DFT results

Task: estimate the r²SCAN result for Sr5Ni2Se3 in Cmmm.
Answer: formation energy -1.4 eV/atom

Q: What does r²SCAN give for Th2AsS in P63/mmc?
A: The density is 9.25 g/cm³, the energy above competing phases is 85 meV/atom, the cohesive energy is 6.16 eV/atom and the states at Fermi level is 0.63 per eV per atom.

Q: What does r²SCAN give for hexagonal Sc5Al3 in P6_3/mcm?
A: The Fermi velocity is 1.61 10⁵ m/s.

Q: What does r²SCAN give for monoclinic K10Na9Cl19 in C2/m?
A: The electronic permittivity is 2.35.

Task: estimate the r²SCAN result for high-temperature clinoenstatite (MgSiO3) (remark: without LO-TO splitting).
Answer: highest zone-center phonon 1077 cm-1
In experiments on MgSiO3 (R-3), the highest zone-centre phonon is 802 cm⁻¹ (powder, 293 K, Raman spectroscopy).

Q: What does r²SCAN give for trigonal LuMgAlC2 in P3m1?
A: The electron effective mass is 0.37 m_e.

Q: What does r2SCAN, of the electrons alone, at long wavelengths give for orthorhombic CaSnO3?
A: The refractive index is 1.984 and the birefringence is 0.011.

Q: What does r²SCAN give for orthorhombic BaLa2Ti3O10 in Cmcm?
A: The formation energy is -3.6 eV/atom.

Q: What does r²SCAN give for cubic LuPd2Al in Fm-3m?
A: The share of sunlight that a flat surface absorbs is 31 %, the plasmonic quality −ε1/ε2 at 633 nm is 1.71, the reflectance at 633 nm is 75 % and the transmittance of daylight through a film 10 nm thick is 55 %.

Q: What does GGA-PBEsol give for LuGa3 in Pm-3m?
A: The phonon-limited resistivity at 300 K along the best direction is 11.61 μΩ cm, the ratio of the highest to the lowest resistivity by direction is 1.00, the phonon-limited resistivity at 77 K by Ziman's formula is 2.12 μΩ cm, the rise of the phonon-limited resistivity with temperature at 300 K is 0.35 % per K, the Drude lifetime of the electrons at 300 K is 7.8 fs and the plasma energy in PBEsol is 7.35 eV.

Q: What does r²SCAN give for tetragonal BaOsB in P4/nmm?
A: The formation energy is -0.2 eV/atom.

Q: What does GGA-PBEsol give for hexagonal Ti3Te4 in P6_3/m?
A: The volume is 25 Å³/atom.